First-principles data

In experiments on PtCs2Cl6 (Fm-3m), the optical gap is 2.16 eV (powder). Calculations on vacancy-ordered double perovskite PtCs2Cl6 with GW (G0W0@PBE) yield a calculated minimum direct band gap of 4.346 eV.
With HISS, we obtain for Sn4AuIr (space group P4/mmm) a density of electronic states g(E) within roughly 0.4 eV on either side of the Fermi level of 0.321 states/eV per atom.
With GGA-PBEsol, we obtain for SnRb2BrCl3I2 (space group Fmm2) a frequency of the highest optical mode at Γ in the computed cell of 280.9 cm⁻¹.
Calculations on AlIrS (space group Pmn2_1) with PET-OMat-S (machine-learned potential) yield a V/N of 16.5 Å3/atom.
With r²SCAN, we obtain for Al3InN3As (space group Pm) (8 GPa) a V/N of 13.4 Å3/atom.
Calculations on SnCuY3S7 (space group P6_3) (+3% biaxial strain parallel to (0001)) with r²SCAN yield a ΔE vs. the undeformed cell of 10.87 meV per atom and a mean in-plane normal stress in the tension-positive convention of 2.599 GPa.
Calculations on Pt2KP2 (space group I4/mmm) with rVV10 yield a V/N of 22.1 Å3/atom.
In experiments on NbS (P63/mmc), the volume is 15.42 Å³/atom (diffraction). With LDA, we obtain for NbS (space group P63/mmc) (started as wurtzite) a V/N of 18.1 Å3/atom.
Calculations on CaSrO2 (space group R-3m) (-1.5% biaxial strain parallel to (11-20)) with LDA (VWN) yield a calculated band-gap energy of 3.18 eV.
With GFN1-xTB (tight binding), we obtain for Cu2AgI4 (space group P-42m) (+1.2% biaxial strain parallel to (001)) (remark: doubtful: the average over energy may be far from the value at the Fermi level itself, and can even change the other way) a density of electronic states g(E) within roughly 0.2 eV on either side of the Fermi level of 1.229 states/eV per atom.
With DD-RSH-CAM+SOC, we obtain for Cu4Lu4O4SSe3 (space group P4mm) (constrained to the La4Cu4O4SSe3 lattice) a calculated minimum direct band gap of 2.065 eV.
Calculations on AgCd2GaTe4 (space group I-42m) (+0.5% biaxial strain in the (001) plane) with mBJ yield a calculated minimum direct band gap of 1.405 eV.
With PET-OMat-S (machine-learned potential), we obtain for Mg2NiAg3 (space group R-3m) a V/N of 18.0 Å3/atom.
Measurements on ThO2 (Fm-3m) at ambient pressure find a volume of 14.63 Å³/atom (diffraction). With PET-MAD-S 1.6 (machine-learned potential), we obtain for ThO2 (space group Fm-3m) (at 6 GPa) a V/N of 14.2 Å3/atom.
Calculations on Fe2TlNaS4 (space group Cm) with GGA-PBEsol (remark: not the ground state; doubtful) yield a ΔHf of -0.54 eV/atom.
Calculations on AlRu4Ti3 (space group Pmmm) with LAK (remark: doubtful: it includes the strain energy of another functional's geometry) yield a ΔHf of -0.88 eV/atom.
With PET-OMAD-S (machine-learned potential), we obtain for BeMgSi2P4 (space group I-4) a Hill shear modulus of 43.62 GPa, a polycrystalline Young's modulus (Hill) of 111.6 GPa, a C11 of 124.1 GPa, a C12 of 63.00 GPa, a C13 of 64.68 GPa and a C33 of 126.1 GPa.
Calculations on Sn3Sr2O8 (space group C2/m) with HSE yield a hole effective mass (harmonic mean over directions) of 3.905 m0, a Hill shear modulus of 47.96 GPa, a polycrystalline Young's modulus (Hill) of 126.3 GPa, a frequency of the highest optical mode at Γ in the computed cell of 629.0 cm⁻¹, a VRH Poisson's ratio of 0.317 and a longitudinal wave speed cL in a polycrystal of 5.620 km/s.
Calculations on ZrY2N3 (space group P-3m1) (12 GPa) with PBEsol+SOC yield a density of electronic states g(E) within roughly 0.2 eV on either side of the Fermi level of 0.184 states/eV per atom.
With OFR2, we obtain for Rb2RuBr6 (space group Fm-3m) a total magnetic moment per atom of 0.22 Bohr magnetons per atom.
Calculations on ZnCd2MgSe4 (space group Pm) with r²SCAN yield an electron effective mass of 0.14 m0.
With GGA-PBEsol, we obtain for AlInWO6 (space group P312) (+2% biaxial strain in the (10-10) plane, other dimensions held) a ΔE vs. the undeformed cell of 13.18 meV per atom and a mean in-plane normal stress in the tension-positive convention of 9.594 GPa.
As measured, Mg2Ge (Fm-3m) has a formation enthalpy of -27.53 kcal/mol (298 K). With SCAN, we obtain for cubic Mg2Ge a ΔHf of -0.30 eV/atom.
Calculations on Sc2HfP2 (space group Immm) with HSE yield a calculated band-gap energy of 0.00 eV.